Crystal	Space group	Case	Method	Volume [Å³/atom]	experimental value
orthorhombic cobalt palladium bismuth arsenide (CoPdBiAs)	Pmm2, no. 25	-	DFT-r2SCAN	18.1	-
trigonal Ga<sub>3</sub>Sb<sub>2</sub>As	P3m1, no. 156	biaxial ε<sub>∥</sub> = +0.75%, (0001) plane	DFT-PBEsol	27.0	-
sudburyite (PdSb)	-	biaxial ε<sub>∥</sub> = +3%, (10-10) plane	MACE-MPA-0 (machine-learned potential)	21.6	unstrained PdSb (P63/mmc): volume = 20.10 Å³/atom (diffraction)
tetragonal tin mercury sulfide (SnHgS<sub>2</sub>)	P-4m2, no. 115	-	DFT-r2SCAN	29.8	-